DFT results

Q: What does DFT-PBEsol give for Cu3Ir4Sn2 (P-3m1, no. 164)?
A: The near-Fermi-level density of states (DOS, window half-width ≈ 0.2 eV) is 0.584 states/eV per atom, the Voigt–Reuss–Hill shear modulus is 39.17 GPa, the VRH-averaged elastic modulus E is 111.0 GPa, the single-crystal elastic constant C11 is 348.3 GPa, the single-crystal elastic constant C12 is 180.8 GPa and the single-crystal elastic constant C13 is 160.6 GPa.

Q: What does mBEEF give for LaScGa2 (P4/mmm)?
A: The mean atomic volume is 22.3 Å³ per atom.

Task: estimate the PET-MAD-S 1.6+D3(BJ) (machine-learned potential) result for YGaF6 (Fm-3m) (+2% biaxial strain in the (001) plane).
Answer: strain-induced change in total energy 9.983 meV per atom and half-trace of the in-plane stress tensor (compression negative) 4.587 GPa

Q: What does DFT-r2SCAN give for ScZrW4 (F-43m, no. 216)?
A: The lattice constant a is 7.614 Å, the crystallographic density Dx is 13.11 g cm⁻³, the nearest-neighbor distance averaged over all atoms is 2.843 Å, the shortest bond length from W to its first coordination sphere is 2.686 Å and the first-shell W bond distance (max.) is 2.698 Å.

Task: estimate the DFT-PBEsol result for Ba2ZrSnO6 (Fm-3m, no. 225).
Answer: bulk modulus 160 GPa

Task: estimate the DFT-PBEsol result for BaAl2Se4 (Cccm).
Answer: static dielectric constant κ 8.9

Task: estimate the HISS result for chalcopyrite AgInS2 (I-42d, no. 122) (under uniaxial strain of +2% in the [100] direction, other dimensions fixed).
Answer: lowest optical-branch frequency at the BZ center (negative for an imaginary mode) 43.51 cm-1

Task: estimate the DFT (LDA) result for KBiW2O8 (I-4, no. 82).
Answer: calculated minimum direct band gap 3.304 eV

Q: What does DFT-PBEsol give for SrY2O4 (Cmcm) (remark: without LO-TO splitting)?
A: The maximum zone-center phonon frequency (no LO-TO splitting) is 592 cm-1.

Task: estimate the PET-OMat-S (machine-learned potential) result for Ni2Au (I4/mmm, no. 139) (remark: without LO-TO splitting).
Answer: maximum zone-center phonon frequency (no LO-TO splitting) 237 cm-1

Q: What does HSE06+D3(BJ) give for 3R-WS2?
A: The calculated minimum direct band gap is 2.373 eV.
When it is measured, the smallest direct gap is 2.06 eV (3R, 77 K, A exciton transition energy, exciton binding not added).

Task: estimate the r²SCAN+rVV10 result for Au2CoSnS4 (I-42m, no. 121).
Answer: near-Fermi-level density of states (DOS, window half-width ≈ 0.2 eV) 0.605 states/eV per atom

Task: estimate the rVV10 result for ZrSSe (P21/m, no. 11).
Answer: lowest optical-branch frequency at the BZ center (negative for an imaginary mode) 62.79 cm-1

Task: estimate the mTASK result for CsTlO2 (R-3m) (remark: doubtful).
Answer: directional harmonic mean hole mass ⟨1/mh*⟩⁻¹ 1.215 m_0

Task: estimate the DFT-r2SCAN result for V3O4 (I4/mmm, no. 139) (remark: doubtful).
Answer: mean atomic volume 9.8 Å³ per atom

Task: estimate the DFT-HSE06 result for ZrSe2 (P63mc, no. 186).
Answer: calculated minimum direct band gap 1.823 eV
Experiment gives ZrSe2 (P-3m1) a smallest direct gap of 1.61 eV.

Q: What does DFT-r2SCAN give for WCuAl2 (P4/mmm, no. 123)?
A: The Debye temperature from elastic constants is 403.9 K.

Q: What does DFT-PBEsol give for Li2ScYSe4 (P2/m)?
A: The lowest optical-branch frequency at the BZ center (negative for an imaginary mode) is 72.80 cm-1.

Task: estimate the OFR2 result for PbGe3 (P-4m2, no. 115).
Answer: mean atomic volume 26.5 Å³ per atom

Q: What does DFT-PBEsol give for K2AlInTe4 (I-42m) (remark: without LO-TO splitting)?
A: The maximum zone-center phonon frequency (no LO-TO splitting) is 296 cm-1.

Task: estimate the DFT-r2SCAN result for HfTiGe4 (Amm2) (-2.4% biaxial strain in the (001) plane).
Answer: first-shell Ti bond distance (max.) 3.016 Å and strain component in the direction normal to (001) 1.926 %

Q: What does r²SCANh give for Pb2CdSn2S5 (R-3m, no. 166)?
A: The calculated minimum direct band gap is 0.800 eV.

Q: What does DFT-r2SCAN give for BaLa2Ag3 (P4/mmm)?
A: The c-axis resistivity–mean free path product is 20.53 10⁻¹⁶ Ω m².

Q: What does rev-vdW-DF2 give for ordered Al0.375In0.625 (Amm2, no. 38) (remark: doubtful: it includes the strain energy of another functional's geometry)?
A: The formation energy per atom is 0.16 eV/atom.

Task: estimate the HSE06+D3(BJ) result for ZrTe2 (R-3m, no. 166).
Answer: mean atomic volume 29.0 Å³ per atom

Task: estimate the HSE03 result for Pd2In3 (P-3m1, no. 164) (-1.6% equibiaxial strain in (0001)) (remark: doubtful: the k-mesh, or the interpolation on it, may be too coarse).
Answer: strain-induced change in total energy 4.878 meV per atom and half-trace of the in-plane stress tensor (compression negative) -2.184 GPa

Q: What does DFT-r2SCAN give for InAs (P63/mmc, no. 194)?
A: The calculated band-gap energy is 0.00 eV.
In the lab, InAs (F-43m) shows a band gap of 0.41 eV (12 K, photoluminescence).

Q: What does DFT-HSE06 give for HfZr3C (Pm-3m, no. 221) (lattice parameters set to HfZr3O values)?
A: The near-Fermi-level density of states (DOS, window half-width ≈ 0.2 eV) is 0.772 states/eV per atom.

Task: estimate the DFT-HSE06 result for PdZn (C2/m).
Answer: mean atomic volume 14.4 Å³ per atom
As measured, PdZn (P4/mmm) has a volume of 14.06 Å³/atom (diffraction).

Task: estimate the vdW-DF3-opt2 result for Cs2PtCl2Br2 (Pmm2).
Answer: formation energy per atom -1.46 eV/atom

Q: What does PBEsol on HSE06 bands with spin–orbit coupling give for NaCl-type GaN (under uniaxial strain of +2% in the [001] direction)?
A: The electron mobility averaged over all directions at 300 K is 627.3 cm² V⁻¹ s⁻¹, the electron mobility parallel to the applied stress at 300 K is 709.9 cm² V⁻¹ s⁻¹, the mean electron mobility transverse to the applied stress at 300 K is 586.0 cm² V⁻¹ s⁻¹, the isotropically averaged hole mobility (T = 300 K) is 79.19 cm² V⁻¹ s⁻¹, the hole mobility along the stress direction at 300 K is 28.29 cm² V⁻¹ s⁻¹ and the 300 K mobility of holes averaged over directions perpendicular to the stress is 104.6 cm² V⁻¹ s⁻¹.
Experimentally, unstrained GaN (2H, P63mc) has an electron mobility of 900 cm²/(V s). Experimentally, unstrained GaN (P63mc) has a hole mobility of 10 cm²/(V s).

Task: estimate the OFR2 result for HfW3 (P4/mmm, no. 123).
Answer: formation energy per atom 0.07 eV/atom